Computed values

LDA+U run on FeTaO4 in P2/c finished: largest on-site spin moment = 4.139 μ_B [measured: FeTaO4 (P42/mnm): ordered moment 2.96 μB (for Fe, 77 K)]
GGA-PBEsol run on TiSiO4 in F-43m, pressure: 3 GPa finished: a = 7.843 Å, density = 1.927 g/cm³, average distance from each atom to its closest neighbor = 1.642 Å, distance from titanium to the closest atom in its first coordination shell = 1.782 Å, first-shell Ti bond distance (max.) = 1.782 Å, relative volume change = -2.430 %
GGA-PBEsol run on ZnCr2O4 in Fd-3m (remark: not the ground state) finished: largest on-site spin moment = 2.395 μ_B
GW (G₀W₀@PBE) run on GeO2 in P6_222, pressure: 6 GPa finished: calculated minimum direct band gap = 6.622 eV [measured: GeO2 (rutile, P42/mnm) at ambient pressure: band gap 4.68 eV (10 K, optical absorption)]
GGA-PBE run on face-centered cubic Ta finished: DOS near E_F (about ±0.2 eV) = 1.197 states/eV per atom, mean Fermi velocity ⟨v_F⟩ = 5.710 10⁵ m/s
RPBE run on Mg2TiGeO6 in R3 (remark: doubtful) finished: directionally averaged hole effective mass (harmonic mean) = 4.508 m0
GGA-PBE run on InGaAl2AsSb3 in Pm, ε_[010] = -1%, uniaxial (remark: doubtful: the gap is so narrow that the bands may be crossed or inverted) finished: calculated VBM–CBM gap = 0.02 eV
GGA-PBE run on ordered Sn0.5Ge0.5 in P6_3mc, ε_[11-20] = -1.6%, uniaxial finished: atomic volume = 29.7 Å^3/atom
PBE+SOC run on ZrSnSe3Te, sheet, -1.5% biaxial strain in its plane finished: DOS near E_F (about ±0.2 eV) = 0.178 states/eV per atom
GGA-PBEsol run on ZrNiSi2 in Pmc2_1, (100) biaxial strain, ε = +1% finished: atomic volume = 14.9 Å^3/atom
GGA-PBEsol run on K2S3 in Cmc2_1, (001) biaxial strain, ε = -3% finished: atomic volume = 25.3 Å^3/atom [measured: unstrained K2S3 (Cmc21): volume 27.08 Å³/atom (diffraction)]
r²SCAN run on Co2IrAg in Pmm2 finished: DOS near E_F (about ±0.2 eV) = 0.653 states/eV per atom, mean Fermi velocity ⟨v_F⟩ = 3.458 10⁵ m/s, spin polarization ratio near the Fermi energy = -39.49 %, largest on-site spin moment = 2.049 μ_B
LDA run on Na3OCl in Pm-3m, -2% biaxial strain in the (001) plane finished: density = 2.448 g/cm³, average distance from each atom to its closest neighbor = 2.340 Å, distance from chlorine to the closest atom in its first coordination shell = 3.040 Å, first-shell Cl bond distance (max.) = 3.083 Å, strain component in the direction normal to (001) = 0.779 %
GGA-PBEsol run on In2GaAlN4 in Pm, ε_[010] = +2%, uniaxial finished: directionally averaged hole effective mass (harmonic mean) = 0.282 m0, strain energy = 3.074 meV atom⁻¹, stress along the uniaxial loading direction (positive for tension) = 3.833 GPa
PET-OMat-S (machine-learned potential) run on fcc Ti, +1.6% [110] uniaxial strain, lateral dimensions fixed finished: strain energy = 1.577 meV atom⁻¹, stress along the uniaxial loading direction (positive for tension) = 1.795 GPa
LAK run on B2 HfRu in Pm-3m finished: atomic volume = 17.4 Å^3/atom [measured: volume 16.90 Å³/atom (diffraction)]